Computed values

DFT-PBEsol run on α-Sr2CrO4 [I4/mmm] finished: D_calc = 5.488 g/cm3, average nearest-neighbour interatomic distance = 2.072 angstrom, cell parameter a = 3.752 angstrom, c-axis lattice parameter = 12.52 angstrom, mean Sr-site bond distance (CN = 9) = 2.618 angstrom; vs lab value: a = 3.819, c = 12.505 Å (powder XRD)
r2SCAN+D3(BJ)-ATM run on ScCu2GaO4 [P-3m1] finished: lowest q = 0 optical phonon frequency ν_opt (minus sign if imaginary) = 51.48 cm^-1, ε∞ (isotropic average) = 5.540, n_avg (long-wavelength limit, mean over directions) = 2.354